{"formula": "AlW2", "case": "thin (11-20)-oriented layer, about 13 Å thick ({110} on the underlying cubic axes), with Cu for the outermost Al", "xc": "r²SCAN", "mean density of states in a window of roughly ±0.2 eV centred on EF [states/eV per atom]": 0.666}
{"formula": "Co6Ge3MnV2", "sg": "Immm", "xc": "r²SCAN", "mean density of states in a window of roughly ±0.4 eV centred on EF [states/eV per atom]": 0.359, "spin polarisation near the Fermi level [%]": 95.25, "shear modulus (VRH average) [GPa]": 100.2, "E_Hill [GPa]": 259.2, "maximum spin magnetic moment on a single atom [Bohr magnetons]": 3.605, "ΔE_mix vs. Fm-3m MnCo2Ge and Fm-3m VCo2Ge [meV per atom]": -21.39}
{"formula": "Sr2Bi2O2Se3", "sg": "C2/m", "case": "S substituting for Se (10-fold site), 1 in 9", "xc": "r²SCAN", "substitution energy [eV]": -0.1}
{"formula": "half-Heusler ZrIrAs", "sg": "F-43m", "case": "(110) surface, 17.2 Å film", "xc": "HSE12s", "calculated minimum direct band gap [eV]": 0.367}
{"formula": "PdRhY2", "sg": "P4/mmm", "xc": "HSE06", "mean density of states in a window of roughly ±0.4 eV centred on EF [states/eV per atom]": 0.468}
{"formula": "Tl2Cu2GeTe4", "sg": "Fmm2", "case": "(110) surface, 8.3 Å film", "xc": "r²SCAN", "γ_surf [J/m²]": 0.2}
{"formula": "ZnSbI", "sg": "C2/c", "case": "Ag substituting for Zn, 1 in 10", "xc": "HSE06+D3(BJ)", "substitution energy [eV]": 1.0}
{"formula": "Ir3Zn", "sg": "P-6m2", "case": "(11-20) surface, 8.2 Å film", "xc": "GGA-PBEsol", "calculated bandgap energy [eV]": 0.0}
{"formula": "scheelite strontium tungsten oxide", "sg": "I4_1/a", "case": "Pt-for-W substitution (Pt_W), 10% Pt", "xc": "DD-PBE0", "calculated largest Eg near the Fermi energy [eV]": 3.903, "calculated energy gap between occupied and unoccupied states [eV]": 3.903}
{"formula": "Zn3Se2Te", "sg": "P3m1", "case": "neutral Se-on-Te antisite, 24-atom cell", "xc": "HSE06", "calculated largest Eg near the Fermi energy [eV]": 1.688, "calculated energy gap between occupied and unoccupied states [eV]": 1.688}
{"formula": "titanium trisulphide", "sg": "P2_1/m", "case": "Re-for-Ti substitution (Re_Ti), 1 in 8", "xc": "r2SCAN+D3(BJ)-ATM", "net magnetic moment of the simulation cell (spin only) [Bohr magnetons]": 1, "maximum spin magnetic moment on a single atom [Bohr magnetons]": 0.197}
{"formula": "Mg4RbSb3", "sg": "R-3m", "case": "Bi-for-Mg substitution (Bi_Mg) (4-fold site), 1 in 16", "xc": "GGA-PBEsol", "remark": "doubtful: the moment doesn't fit the electron count, so bands are partly filled on this k-mesh", "calculated largest Eg near the Fermi energy [eV]": 0.357, "calculated energy gap between occupied and unoccupied states [eV]": 0.000}
{"formula": "BInP2", "sg": "P3m1", "case": "Cd-for-In substitution (Cd_In) (site 1 of 2), 1 in 8", "xc": "PET-OMat-S (machine-learned potential)", "substitution energy [eV]": -0.1}
{"formula": "Cd5HgS4Se2", "sg": "P3m1", "case": "neutral Cd-site vacancy (V_Cd) (site 4 of 5), 36-atom cell", "xc": "r²SCAN", "remark": "doubtful: the moment doesn't fit the electron count, so bands are partly filled on this k-mesh", "net magnetic moment of the simulation cell (spin only) [Bohr magnetons]": 1.556, "maximum spin magnetic moment on a single atom [Bohr magnetons]": 0.267}
{"formula": "γ′-gallium monoselenide", "xc": "PBEsol+D3", "volume [Å^3/atom]": 24, "lab value": "GaSe (P63/mmc): volume = 24.24 Å³/atom (diffraction)"}
{"formula": "CsF6LaPb", "sg": "P321", "xc": "vdW-DF-cx", "conduction-band effective mass [m_0]": 0.85}